## L12-ordered Fe3Pt, biaxially strained by +2% in the (001) plane
PBE results
magnetic moment per atom: 2.1 μB per atom
lab value: unstrained Fe0.75Pt0.25 (Pm-3m): saturation moment per atom = 2.15 μB

## orthorhombic Ba4Cd3Mn2As6 (space group Cmcm, no. 63)
PBE results
magnetic moment per atom: 0.0 μB per atom